ScZnAlO₄ (scandium zinc aluminum oxide) (space group R3m, #160)
functional: HSE06
calculated Eg (direct): 5.096 eV

GeSi3O8 (space group Cmmm)
functional: GW (G0W0@PBE)
calculated Eg (direct): 6.199 eV

ordered ZnSe₀.₂₅S₀.₇₅ (space group P4̄3m, #215)
functional: LDA
calculated Eg (direct): 1.761 eV

CuInW₂O₈ (copper indium tungsten oxide) (space group P2, #3)
functional: HSE06
calculated Eg (direct): 1.518 eV

Li₂TaNbO₆ (lithium tantalum niobium oxide) (space group R3̄, #148), +1% uniaxial strain along [11-20]
functional: HSE06@PBE
calculated Eg (direct): 4.898 eV

ordered Ga₀.₅Al₀.₅N (space group P3m1, #156), +4.5% shear strain between [11-20] and [1-100]
functional: PBE0@PBE
calculated Eg (direct): 4.886 eV

trirutile CoTa₂O₆, spins alternating (001) planes
functional: PBEsol
calculated Eg (direct): 0.315 eV
experiment: CoTa2O6 (trirutile, P42/mnm): band gap 3.22 eV (powder, UV-Vis diffuse reflectance)

matlockite-type SrFBr (space group P4/nmm, #129), +5.4% shear strain between [001] and [110]
functional: GW (G0W0@PBE)
calculated Eg (direct): 7.580 eV

cubic Cs₃Sb, +2.4% uniaxial strain along [110]
functional: PBEsol
calculated Eg (direct): 1.073 eV
experiment: unstrained Cs3Sb (alloy, Fd-3m): band gap 1.6 eV (300 K)

AlBN₂ (space group P6̄m2, #187), at 1.5 GPa
functional: HSE06
calculated Eg (direct): 3.495 eV

Sr₂TiPbO₆ (strontium titanium lead oxide) (space group P4/mmm, #123), at 7.5 GPa
functional: LDA
calculated Eg (direct): 2.332 eV

Hf₃GeO₈ (space group P4̄3m, #215), -1% biaxial strain in the (111) plane
functional: HSE06@PBE
calculated Eg (direct): 6.281 eV

Na2TaNbO6 (space group R3), +0.5% uniaxial strain along [0001]
functional: HSE06@PBE
calculated Eg (direct): 4.577 eV

intermetallic K₂AgBi (space group Cmcm, #63)
functional: WC
calculated Eg (direct): 0.945 eV

GeBi₄Te₇ (space group P3̄m1, #164), +3% biaxial strain in the (0001) plane, other dimensions held
functional: HSE03
calculated Eg (direct): 0.620 eV
experiment: unstrained GeBi4Te7 (P-3m1): band gap 0.22 eV (0 K)

YInAlGaO₆ (space group R3, #146), +0.5% biaxial strain in the (0001) plane
functional: HSE06@PBE
calculated Eg (direct): 4.451 eV

GaB₂P₃ (space group Cmc2₁, #36), +2.4% biaxial strain in the (100) plane
functional: PBE+D3(BJ)
remark: doubtful: the gap is so narrow that the bands may be crossed or inverted
calculated Eg (direct): 0.727 eV

W₂Mo₂Se₃Te₅ (space group P3m1, #156), +1.12% shear strain between [1-100] and [0001]
functional: rev-vdW-DF2
calculated Eg (direct): 0.702 eV

ordered AlAs₀.₅Sb₀.₅ (space group R3m, #160)
functional: PBE+D3
calculated Eg (direct): 0.459 eV

KMgSb (potassium magnesium antimonide) (space group P4/nmm, #129)
functional: GW (G0W0@PBE)
calculated Eg (direct): 1.962 eV

In₂GaAlO₆ (indium gallium aluminum oxide) (space group P6̄m2, #187), +1.5% shear strain between [0001] and [11-20]
functional: HSE06@PBE
calculated Eg (direct): 3.452 eV

ordered MoS₀.₇₅Te₁.₂₅ (space group Pm, #6), -1.5% biaxial strain in the (001) plane
functional: LDA
calculated Eg (direct): 0.873 eV

LiSbS₂ (space group R3̄m, #166)
functional: HSE06@PBE
calculated Eg (direct): 1.455 eV

CaAl₂HfO₆ (calcium aluminum hafnium oxide) (space group Imm2, #44), at 4 GPa
functional: PBE
calculated Eg (direct): 4.185 eV